DFT results

ilmenite LiNbO3 | WC (remark: doubtful: it includes the strain energy of another functional's geometry) | energy relative to the C2/m structure -22.90 meV/atom
Si2GeSn (R3m, No. 160), uniaxially strained by +1% along [0001] | DFT-PBE | density of states within about 0.2 eV of the Fermi level 0.068 states/eV per atom
TaWO4 (P-421m) | PET-OMat-S (machine-learned potential) (remark: doubtful: it relaxed to a cell whose proportions differ from the given one's by over 8%) | shear modulus (Hill average) 77.78 GPa | Young's modulus (Hill average) 207.1 GPa | elastic constant C11 260.5 GPa | elastic constant C12 185.0 GPa | elastic constant C13 155.2 GPa | elastic constant C33 336.0 GPa
Al5P4As (R3m, No. 160), in the unit cell of Ga5P4As | DFT-PBE (remark: without LO-TO splitting) | top optical phonon 458 cm⁻¹
6H-SiC (P63mc), started as P63mc (form 2) | EDIP (force field) | energy relative to the P63mc (form 1) structure 0.00 meV/atom
GeTi2VO8 (Cmm2), on the lattice of HfTi2VO8 | DFT-PBE | mean distance to the nearest neighbour 1.932 Å | mean distance from the Ge site to its 6 nearest neighbours 1.972 Å
La2AgInSb4 (lanthanum silver indium antimonide) (P-4m2, No. 115) | PET-OMAD-S (machine-learned potential) (remark: doubtful: it relaxed to a cell whose proportions differ from the given one's by over 8%) | volume 26 Å³ per atom
Pd8Pb3Si (palladium lead silicide) (P-6m2, No. 187), under an applied pressure of 4 GPa | DFT-r2SCAN | lattice constant a 4.497 Å | lattice constant c 11.52 Å | density 12.35 g/cm³ | mean distance to the nearest neighbour 2.612 Å | shortest distance from Pb to its first shell of neighbours 2.597 Å | longest distance from Pb to its first shell of neighbours 3.066 Å
zinc-blende GaAs (F-43m) | SevenNet-0 (machine-learned potential) | shear modulus (Hill average) 26.41 GPa | Young's modulus (Hill average) 68.85 GPa | elastic constant C11 85.38 GPa | elastic constant C12 44.89 GPa | elastic constant C44 31.55 GPa | Poisson's ratio (Hill average) 0.303 [expt.: shear modulus = 46.6 GPa, Young's modulus = 116 GPa, C11 = 118.8 GPa (single crystal, 298 K, adiabatic), C12 = 53.7 GPa (at room temperature, on a single crystal), C44 = 59.4 GPa (at room temperature, on a single crystal), Poisson's ratio = 0.24]
TiS2 (titanium sulfide), nanosheet, in the unit cell of SnS2 | DFT-PBE | electron affinity 5.8 eV
NaCuSe (sodium copper selenide) (P4/nmm, No. 129), uniaxially strained by -1% along [110] | DFT (LDA) | volume 18 Å³ per atom [expt.: unstrained NaCuSe (P4/nmm): volume = 19.11 Å³/atom (diffraction)]
Cr3FeSi4 (R3), +2.4% biaxial strain in the (0001) plane | DFT (LDA) | calculated band gap 0.0 eV
Al2B3N5 (R3m, No. 160) | SevenNet-0 (machine-learned potential) | volume 8 Å³ per atom
hcp Ta (P6_3/mmc, No. 194) | DFT-PBEsol (remark: without LO-TO splitting) | top optical phonon 191 cm⁻¹
MgO (Fm-3m), +3% biaxial strain in the (111) plane, other dimensions held | DFT-PBE | energy relative to the unstrained cell 20.23 meV/atom | mean in-plane stress, positive in tension 10.28 GPa
Al5InSb4As2 (Cm, No. 8) | DFT (LDA) | mean electron mass 0.14 electron masses
intermetallic Ti3Ru5RhAl3 (P4mm, No. 99) | DFT-PBE | density of states within about 0.4 eV of the Fermi level 0.443 states/eV per atom
SrAu2As2 (P4/nmm) | PET-OMat-S (machine-learned potential) | energy of formation -0.5 eV per atom
beta-NaS, (0001)-plane biaxial strain: +1% | DFT-PBE | mean electron mass 0.54 electron masses
Ba3ZrPb2O9 (barium zirconium lead oxide) (P-3m1, No. 164) | DFT-PBEsol (remark: without LO-TO splitting) | top optical phonon 746 cm⁻¹
intermetallic ScAuZn (P6_3/mmc, No. 194) | DFT-PBE | density 9.344 g/cm³ | mean distance to the nearest neighbour 2.742 Å | lattice constant a 4.500 Å | lattice constant c 6.227 Å | mean distance from the Zn site to its 10 nearest neighbours 2.908 Å
PbSi7C8 (P3m1) | PET-MAD-S 1.6 (machine-learned potential) | elastic constant C44 119.0 GPa | Poisson's ratio (Hill average) 0.194 | longitudinal speed of sound in a polycrystal 9.110 km/s | transverse speed of sound in a polycrystal 5.615 km/s | elastic Debye temperature 822.2 K
Li3Sb (lithium antimonide) (Fm-3m, No. 225), (111)-plane biaxial strain: -1.2% | MACE-MPA-0 (machine-learned potential) | energy relative to the unstrained cell 1.595 meV/atom | mean in-plane stress, positive in tension -1.232 GPa
Na4Zn4AsP3 (P-43m, No. 215) | DFT-PBE | lowest optical phonon at the zone centre (negative if imaginary) 42.29 cm⁻¹